Calculated properties

Formula, Space group, Functional, Lattice parameter a [Å], b [Å], Cell parameter along the c axis [Å], Crystal density [g/cm3], Nearest-neighbor distance averaged over all atoms [Å], d_min(La–any atom) [Å], lab value
lanthanum monogermanide, No. 63, r2SCAN, 4.583, 13.84, 6.775, 6.540, 2.899, 3.170, "a = 4.559, b = 13.766, c = 6.745 Å (diffraction, on the paper's own axes)"